Crystal & Space group & Case & Method & Remark & Result & expt. \\
\hline
Ta$_{4}$C$_{3}$ & #166 & lattice fixed to that of Hf$_{4}$C$_{3}$ & SevenNet-l3i5 (machine-learned potential) & - & isotropic shear modulus μ (Hill approximation) 85.40 GPa; aggregate Young's modulus Y (VRH) 214.7 GPa; c$_{11}$ 260.8 GPa; c$_{12}$ 70.67 GPa; c$_{13}$ 99.19 GPa; c$_{33}$ 268.4 GPa & - \\
Pt$_{2}$Zr$_{2}$Te$_{3}$Se$_{5}$ & Pm & uniaxial ε_[010] = +1.6%, ε$_{⊥}$ = 0 & r2SCAN+rVV10 & - & average nearest-neighbor distance 2.661 Å; shortest Pt–neighbor distance in the first coordination shell 2.573 Å; d$_{max}$ from Pt to its first coordination shell 2.644 Å & - \\
CsPbSb & P63mc & - & MACE-MPA-0 (machine-learned potential) & - & bulk modulus B$_{0}$ 18 GPa & - \\
ordered Hf$_{1.5}$Ti$_{0.5}$BiAs & #156 & - & HSE & - & formation enthalpy -0.74 eV per atom & - \\
Zr3O & R-3c & +0.75% uniaxial strain along [11-20] & PET-OMat-S (machine-learned potential) & - & volume 18.1 Å³ per atom & unstrained Zr3O (R-3c): volume 17.83 Å³/atom (diffraction) \\
MgNi2O5 & Cmcm & no spin & r²SCAN & - & DOS within ~0.4 eV of E$_{F}$ 0.663 states/eV per atom; total energy relative to the FM-initialised calculation 359.0 meV per Ni atom & - \\
LiTiRhGe & #216 & - & DFT-LDA & - & static k value 30.9 & - \\
KLaTa2O6 & Fm-3m & - & SCAN & - & volume 12.9 Å³ per atom & - \\
wolframite-type NiMoO$_{4}$ & - & - & GGA-PBEsol & - & highest spin magnetic moment among all atomic sites 1.454 Bohr magnetons; median optical transition energy 2.716 eV & NiMoO4 (C2/m): ordered moment 1.62 μB (for Ni, 1.5 K, neutron powder diffraction) \\
AlSe$_{2}$ & #205 & - & DFT-LDA & doubtful: it includes the strain energy of another functional's geometry & ΔE relative to P1 49.02 meV/atom & - \\
Co2FeSi & Pm-3m & - & BEEF-vdW & - & formation enthalpy -0.30 eV per atom & Co2FeSi (Fm-3m): formation enthalpy -154 kJ/mol (powder, 298 K, high-temperature direct synthesis calorimetry) \\
Zn$_{2}$Bi$_{2}$O$_{7}$ & #12 & - & M11-L & - & theoretical smallest valence-to-conduction band gap at the same k-point 0.378 eV & - \\